formula & space group & system & functional & remark & result & experimental value \\
\hline
tetragonal lithium nitride hydride (Li4NH) & I4_1/a & - & PBE+D3 & - & formation energy per atom -0.55 eV atom⁻¹ & - \\
ilmenite-type magnesium metastannate & - & - & MACE-MPA-0 (machine-learned potential) & - & bulk modulus B 147 GPa & - \\
cubic V12Co8In3C6 & Fm-3m & - & GGA-PBE & - & largest atomic spin magnetic moment 0.000 μ_B & - \\
monoclinic Mg4HfSiO8 & C2/m & at 12 GPa & r²SCAN & doubtful & reciprocal of the direction-averaged inverse hole effective mass 3.281 m0 & - \\
indium antimonide-I & - & - & GGA-PBEsol & - & V/N 34.7 Å3/atom & volume 33.85 Å³/atom (diffraction) \\
ferroelectric orthorhombic hafnium oxide & - & - & LDA & - & calculated electronic band gap 4.13 eV & HfO2 (phase not stated): band gap 5.6 eV (approximate, gate dielectric) \\
rhombohedral CdNiO2 & R-3m & -1.2% biaxial strain in the (0001) plane & GGA-PBE & - & lattice strain Δd/d0 of the (0001) planes 1.334 % & - \\
cubic Ru3Sb & Pm-3m & on the lattice of Ni3Sb & SevenNet-l3i5 (machine-learned potential) & - & polycrystalline longitudinal sound velocity 6.649 km s⁻¹; isotropic aggregate VS 2.555 km s⁻¹; Debye temperature (elastic) 367.7 K & - \\
cubic potassium hexabromostannate & Fm-3m & +1.5% biaxial strain in the (001) plane & HSE & - & calculated electronic band gap 2.14 eV & - \\
HfSi5Ge6 & P-4m2 & - & PET-OMAD-S (machine-learned potential) & - & lowest optical phonon frequency at Γ (imaginary shown as negative) -41.48 cm^-1 & - \\
PrBiSe2Cl2 & P4mm & - & SevenNet-0+D3(BJ) (machine-learned potential) & - & formation energy per atom -1.48 eV atom⁻¹ & - \\
rhombohedral CdPtCl6 & R-3m & - & rev-vdW-DF2 & - & formation energy per atom -0.78 eV atom⁻¹ & - \\